Calculated properties

Compound; Symmetry; System; Theory; Remark; Result; observed
trigonal Al3PAs2; P3m1; -; DFT-PBE; -; "crystal density 3.204 g/cc; mean nearest-neighbour distance 2.431 Å; unit-cell parameter a 3.999 Å; unit-cell edge length c 9.797 Å; Al-site bond length averaged over the 4 nearest neighbours 2.449 Å"; -
pyrite-type platinum diantimonide; Pa-3; -; DFT-PBE; doubtful: it includes the strain energy of another functional's geometry; E_f -0.44 eV atom⁻¹; formation enthalpy -161 kJ/mol (at 298 K, by direct synthesis calorimetry)
hexagonal AuCd; P-6m2; -; PET-MAD-S 1.6 (machine-learned potential); doubtful: it relaxed to a cell whose proportions differ from the given one's by over 8%; E_f -0.12 eV atom⁻¹; AuCd (phase not stated): formation enthalpy -9.28 kcal/mol (298.15 K)
tetragonal EuGa3Al; I4mm; +2.4% uniaxial deformation along [001], cell otherwise fixed; DFT-PBE; doubtful; "near-Fermi-level density of states (DOS, window half-width ≈ 0.2 eV) 0.385 states/eV per atom; spin polarization near E_F 43.77 %"; -
AlB2-type chromium diboride; -; -; DFT-PBEsol; -; "c-axis Drude plasma frequency 6.509 eV; orientationally averaged ρλ figure of merit 5.645 10⁻¹⁶ Ω m²; ab-plane ρ × λ 6.792 10⁻¹⁶ Ω m²; ρ × λ parallel to the c axis 4.220 10⁻¹⁶ Ω m²"; -
trigonal ordered In0.5Ga0.5Sb0.5As0.5; P3m1; -; DFT-PBEsol; -; cell volume per atom 28.5 Å^3/atom; -
GaAlO3; R3c; -; DFT-HSE06; -; calculated E_gap 5.78 eV; GaAlO3 (alloy, R-3c): band gap 6.45 eV (film, XPS energy-loss onset)
monoclinic Nb2TiVO8; Cm; -; DFT (LDA); -; "near-Fermi-level density of states (DOS, window half-width ≈ 0.4 eV) 0.433 states/eV per atom; spin polarization near E_F 54.17 %; maximum site-projected spin moment 1.544 μ_B"; -
tetragonal AgPbAs; P4_2/mmc; -; PET-OMAD-S (machine-learned potential); -; E_f 0.24 eV atom⁻¹; -
orthorhombic ordered W0.5Mo0.5O3; Cmm2; +3% uniaxial deformation along [001], cell otherwise fixed; HSE06@PBE; -; calculated E_gap 2.62 eV; -
Pb2TiNbO6; P4/mmm; -1.5% uniaxial strain along [110]; DFT-PBEsol; -; "near-Fermi-level density of states (DOS, window half-width ≈ 0.2 eV) 0.239 states/eV per atom; applied uniaxial stress (σ > 0 for tension) -2.497 GPa"; -
rhombohedral ordered LiTa0.5Nb0.5S3; R3; biaxially strained by -1% in the (0001) plane; DFT-PBE; -; calculated E_gap 0.82 eV; -